DFT results

Formula & Symmetry & Case & Method & Remark & Result & experiment \\
\hline
antiperovskite SnLa$_{3}$C & - & (1 0 0) surface & r2SCAN+rVV10 & - & γ$_{surf}$ 0.90 J/m² & - \\
alpha-ThSi$_{2}$ & - & - & PBE & - & mean atomic volume 20.6 Å^3/atom & volume 20.35 Å³/atom (diffraction) \\
γ-LiBO$_{2}$ & - & - & r2SCAN+rVV10 & - & E$_{ST}$ (hole) 0.87 eV; STH level depth 2.52 eV & - \\
Cu$_{2}$CsBr$_{3}$ & Cmcm & ion: Cu, by: vacancy & the learned potential PET-MAD (on structures that it relaxed and DFT didn't) & - & Cu vacancy migration barrier from a machine-learned potential 0.10 eV & - \\
MgNaSb & P4/nmm & - & r2SCAN+rVV10 & - & net magnetization 0.00 μB/atom & - \\
CuGaSe2, doped with 10^18 cm⁻³ Na, grown at 575 °C with anion share 1 and copper share 1 & - & - & HSE (33% exact exchange) defect energies with mass action & - & log10 of the compensating charge density in e/cm³ 15.61; supersaturation expressed as a chemical potential difference 0.255 eV & - \\
ThCu2P2 & P-3m1 & - & r2SCAN+rVV10 & - & density 7.82 g cm⁻³; energy above the lowest-energy combination of other phases 37 meV/atom; atomization energy per atom 5.21 eV atom⁻¹ & - \\
inverse perovskite AlSc$_{3}$N & - & (1 1 0) surface & r2SCAN & - & electron work function 2.69 eV & - \\
Li4AsCl & I41/amd & - & HSE06 & - & calculated E$_{g}$ 2.60 eV & - \\
Cr$_{2}$B & I4/mcm & (1 1 0) surface, spin polarization neglected & PBE & - & γ$_{surf}$ 3.82 J/m² & - \\
Al$_{2}$CuTlTe$_{4}$ & I$\bar{4}$m2 & - & HSE06+D3 & - & net magnetization 0.00 μB/atom & - \\
ZnPdGd & P$\bar{6}$2m & - & r2SCAN & - & net magnetization 0.00 μB/atom & - \\
ZnKSb & P$\bar{6}$m2 & gap: HSE06, wavelength: 589, thickness: 500 & PBE with spin-orbit coupling, by independent particles and with the shift to HSE06's gap, where absorption reaches 1 per μm & by direct transitions alone, 0.19 eV above the indirect gap & photon energy at which the absorption coefficient reaches 1 μm⁻¹ with spin-orbit coupling 1.24 eV & - \\
Ga-doped Ge with a doping level of 10^19.85 cm⁻³ and a growth temperature of 900 °C & - & - & HSE (25% exact exchange in Si, 33% in Ge) defect energies with mass action & an upper limit & log10 of the compensating charge density in e/cm³ 12 & - \\
GaZrPd$_{2}$ & Fm$\bar{3}$m & (1 1 0) surface & r2SCAN & - & electron work function 3.95 eV & - \\
Ruddlesden-Popper SnBa$_{2}$O$_{4}$ & - & - & an optimally tuned hybrid with spin-orbit coupling & - & calculated E$_{g}$ 5.02 eV & - \\
Be$_{2}$RbF$_{5}$ & P321 & - & r2SCAN & - & ΔH$_{f}$ -3.43 eV atom⁻¹ & - \\
FeTiSi & Ima2 & - & BEEF-vdW & the magnetic order is undecided & net magnetization 0.04 μB/atom & - \\
Pd2GaAl & P21 & - & r2SCAN & - & mean atomic volume 14.5 Å^3/atom & - \\
AuPdLi$_{2}$ & Fm$\bar{3}$m & - & r2SCAN & - & density 9.67 g cm⁻³; energy above the lowest-energy combination of other phases 13 meV/atom; atomization energy per atom 3.15 eV atom⁻¹; total density of states (TDOS) at E$_{F}$ 0.22 per eV per atom & - \\
Cu$_{2}$ScSi$_{2}$ & I4/mmm & - & r2SCAN & - & density 5.23 g cm⁻³; energy above the lowest-energy combination of other phases -35 meV/atom; atomization energy per atom 4.76 eV atom⁻¹; total density of states (TDOS) at E$_{F}$ 0.20 per eV per atom & - \\
RbCuTe & P63/mmc & - & r2SCAN+rVV10 & - & mean atomic volume 30.2 Å^3/atom & - \\
AlVO4 & Cmcm & - & r2SCAN+rVV10 & - & net magnetization 0.00 μB/atom & - \\
PtMgTm & P$\bar{6}$2m & - & r2SCAN & - & ΔH$_{f}$ -1.05 eV atom⁻¹ & - \\